compound	symmetry	case	theory	remark	result	experiment
hexagonal BaPt₅(10-10) surface	P6/mmm	-	r2SCAN	-	WF 3.00 eV	-
Ti5MoB4C2N2	R-3m	-	r2SCAN	-	volumetric mass density 5.51 g/cm³; E_hull (compound itself excluded from the hull) 62 meV/atom; atomisation energy per atom 6.78 eV atom⁻¹; total DOS at the Fermi energy 0.20 per eV per atom	-
hexagonal Li₂IrF	P6₃/mmc	-	r2SCAN+rVV10	-	formation energy from the elements -1.65 eV atom⁻¹	-
orthorhombic Al₃BN₄	Pmn2₁	-	HSE06	-	magnetic moment 0.00 μ_B/atom	-
rhombohedral PbTiO₃ (lead titanate)	R3m	-	r2SCANh	-	atomic volume 12.4 Å³/atom	PbTiO3 (P4mm): volume = 12.67 Å³/atom (158 K, diffraction)
rhombohedral Ta₃C₂S₂	R-3m	-	vdW-DF3-opt2	-	formation energy from the elements -0.88 eV atom⁻¹	-
triclinic Li₅Nb₅WO₁₈	P1	-	r2SCANh, of the electrons alone, at long wavelengths	-	refractive index 1.985; birefringence Δn 0.390	-
ferroelectric lithium tantalate	-	-	r2SCAN	-	magnetic moment 0.00 μ_B/atom	-
rhombohedral GaSiSe	R-3m	-	r2SCAN+D4	-	volumetric mass density 4.21 g/cm³; E_hull (compound itself excluded from the hull) 4 meV/atom	-
delafossite copper scandium oxide	R-3m	temperature: 300	PBEsol	-	c-axis lattice thermal conductivity at 300 K (BTE, PBEsol) 15.06 W m⁻¹ K⁻¹	-
monoclinic Ag₅InSn	C2/c	-	r2SCAN	-	formation energy from the elements 0.01 eV atom⁻¹	-
orthorhombic GeRuO₄	Cmmm	temperature: 300	Boltzmann equation in r2SCAN	without scattering by spins	lattice thermal conductivity (κ_xx + κ_yy + κ_zz)/3 at 300 K in r2SCAN 47.0 W m⁻¹ K⁻¹; lowest directional κ_L at 300 K (r2SCAN, phonon BTE) 38.07 W m⁻¹ K⁻¹; κ_L anisotropy (max/min) at 300 K from the r²SCAN phonon BTE 1.67	-
tetragonal Ru₃OsGa₄Al₄	P4mm	-	r2SCAN	-	volumetric mass density 8.83 g/cm³; E_hull (compound itself excluded from the hull) 41 meV/atom; atomisation energy per atom 4.93 eV atom⁻¹; total DOS at the Fermi energy 0.03 per eV per atom	-
trigonal Mg₆As₃P	P-3m1	-	r2SCAN+rVV10	-	magnetic moment 0.00 μ_B/atom	-
RbScTi2O6	P21/m	-	PBE0	-	formation energy from the elements -3.17 eV atom⁻¹	-
rhombohedral CsK₈Br(10-10) surface	R3m	-	r2SCAN+rVV10	-	γ_surf 0.15 J/m2	-
orthorhombic ScZr₂Ir₂AgSnSb₂	Imm2	-	HSEsol	-	calculated bandgap 1.14 eV	-
monoclinic LaB₃O₆ (lanthanum metaborate)	C2	(111) surface plane	r2SCAN	perhaps lowered by a distortion	γ_surf 1.12 J/m2	-
tetragonal ZnBe₃₁O₃₂	P-4m2	-	r2SCAN	-	atomic volume 7.0 Å³/atom	-
hexagonal Cr₃N(10-11) surface	P6₃22	ISPIN = 1	PBEsol	-	WF 4.13 eV	-
Cs3KSnO4	P21/c	-	r2SCAN	-	magnetic moment 0.00 μ_B/atom	-
HfZrAl6	P4/mmm	spin-orbit: if heavy	the Boltzmann equation for a metal (r2SCAN, scaled by Ziman's formula, with PBEsol's spin-orbit correction)	-	r2SCAN Ziman electron-phonon resistivity at 77 K, SOC-corrected where applicable 1.14 μΩ-cm	-
hexagonal Lu₃Sc₂Ge₃	P6₃/mcm	spin-orbit: if heavy	Eliashberg theory (on r2SCAN's linear response, with PBEsol's spin-orbit correction)	-	T_c from the isotropic Eliashberg equations using r2SCAN with any SOC correction applied 0.0 K; anisotropic Eliashberg Tc with the r2SCAN functional (incl. SOC correction, if any) 0.0 K; electron-phonon coupling strength from r²SCAN with any correction for spin-orbit interaction 0.22; r2SCAN logarithmically averaged phonon energy ħω_log, with the spin-orbit coupling correction if any 17.0 meV; Sommerfeld coefficient γ (r2SCAN, SOC-corrected where applicable) 12.61 mJ/(mol K²); λ × mean-squared phonon energy from r2SCAN (SOC correction included, if any) 90 meV²	-
monoclinic MnV₅O₁₂	C2	-	r2SCAN+U, with HSE06's ε∞	-	static ε_r 140.1	-